First-principles data

r2SCAN+rVV10 gives cubic In2Pd (Fm-3m, cubic) a volume of 22 Å³ per atom.
RPBE gives the (001) surface of NdCo2Ge2 (I4/mmm) an adsorption energy of O by RPBE of -0.98 eV, an adsorption energy of CO by RPBE of -0.97 eV and an adsorption energy of O less that of CO by RPBE of 0.00 eV.
r2SCAN gives rhombohedral Ni6HfSi4(02-21) surface (R-3m, rhombohedral) (remark: on (02−21), N next to Hf, H to Hf and Ni) a barrier to splitting adsorbed NH3 in r2SCAN of 0.83 eV, a transition-state energy for splitting NH3 in r2SCAN of -0.667 eV and an energy of NH3's fragments side by side in r2SCAN of -1.44 eV.
HSE06 gives orthorhombic SbAsSe3 (Pnma, orthorhombic) a calculated band gap of 0.9 eV.
r2SCAN+rVV10 gives rhombohedral Ti2AsTe2 (R-3m, rhombohedral) a density of 6.14 g/cm³, an energy above competing phases of -4 meV/atom, a cohesive energy of 4.52 eV/atom and a states at Fermi level of 0.45 per eV per atom.
r2SCAN+rVV10 gives orthorhombic AgRbSb2 (Cmcm, orthorhombic) (spin-restricted) a calculated band gap of 0.0 eV.
r2SCAN+U predicts that pseudobrookite-type TiSc2O5 has a density of 3.61 g/cm³ and an energy above competing phases of 7 meV/atom.
r2SCAN gives tetragonal CuYOSe (P4/nmm, tetragonal) a bulk modulus of 91 GPa.
As measured, Mn2O3 (Pbca) has an ordered moment of 3.1 μB (for Mn, 2 K, neutron powder diffraction). r2SCAN gives Mn2O3 (Ia-3) (remark: the magnetic order is undecided) a largest atomic moment of 3.38 μB, a magnetisation of 1.79 T, a size of the spin polarisation at Fermi level of 100 % and a lead of parallel spins over the best other order of 3.3 meV per magnetic atom.
r2SCAN gives hexagonal Ti2ZrN(0001) surface (P6_3/mmc, hexagonal) (slab: large) an adsorption energy of F by r2SCAN of -3.008 eV.
r2SCAN gives tetragonal Fe5Si2B(101) surface (I4/mcm, tetragonal) a work function of 4.3 eV.
a fit to the RPA's screening (on r2SCAN's bands) gives trigonal Ga2Mg2S5 (P-3m1, trigonal) an inverse range of the screening of 1.26 Å⁻¹.
r2SCAN predicts that the (021) surface of Li16Ta15NbO48 (Cm) has a surface energy of 0.8 J/m².
RPBE against the same mixture relaxed again predicts that tetragonal CuHfSi2 (P4/nmm, tetragonal) (compare: mixture) has an energy in RPBE above the mixture of its competing phases of 0.0 meV per atom.
r2SCAN predicts that hexagonal ordered Hf0.25Zr0.75(0001) surface (P6_3/mmc, hexagonal) has a surface energy of 1.8 J/m².
r2SCAN gives tetragonal Ga3PdNd (I-4m2, tetragonal) a formation energy of -0.8 eV per atom.
r2SCAN predicts that orthorhombic Tb2SrO4(001) surface (Pnma, orthorhombic) (remark: with the H2O split) has an adsorption energy of H2O on a metal or metalloid ion of -1.71 eV and an adsorption energy of CO on a metal or metalloid ion less that of H2O of 1.28 eV.
r2SCAN predicts that a neutral N vacancy in Ti3N2 (C2/m) has a change of the net moment by a vacancy of 0.00 μB.
r2SCAN+rVV10 gives orthorhombic Pr3NSe3 (Pnma, orthorhombic) a density of 6.18 g/cm³ and an energy above competing phases of -7 meV/atom.
r2SCAN, from the Fermi surface gives L21 AlMnCo2 a mean plasma frequency of 2.24 eV.
In the lab, ZnAu (Pm-3m) shows a volume of 15.48 Å³/atom (diffraction). r2SCAN predicts that B2 ZnAu (Pm-3m, cubic) has a volume of 16 Å³ per atom.
r2SCAN+U predicts that Zn4Ni5Te3O18 (C2/c) has a calculated least direct gap of 2.00 eV and a calculated band gap with spin-orbit coupling of 1.97 eV.
r2SCAN gives the (24-1) surface of Hf4C3 (C2/c) a surface energy of 2.1 J/m².
optB86b-vdW gives In3Se4 (R-3m) a volume of 29 Å³ per atom.
r2SCAN gives L12 Pd3Y(221) surface a surface energy of 1.6 J/m².
r2SCAN+U predicts that hexagonal MnLiP3O9 (P-6c2, hexagonal) has a largest atomic moment of 4.34 μB, a magnetisation of 0.00 T and a lead of parallel spins over the best other order of -2 meV per magnetic atom.
r2SCAN predicts that tetragonal Al5PtSc (P4/mmm, tetragonal) has a volume of 17 Å³ per atom.
r2SCAN+rVV10 gives the (11-3) surface of Y2Zr3Si4 (P21/c) a work function of 3.6 eV.
r2SCAN predicts that monoclinic Nb15IrN20 (Cm, monoclinic) has a bulk modulus of 280 GPa.
r2SCAN+rVV10 gives trigonal Pt3P2S8 (P-3m1, trigonal) a volume of 24 Å³ per atom.
HSE06 gives monoclinic Ru2SrBa3O9 (C2/c, monoclinic) a calculated least direct gap of 2.79 eV.
r2SCAN gives orthorhombic Al4NiMg(012) surface (Pmma, orthorhombic) (spin-restricted) a surface energy of 1.1 J/m².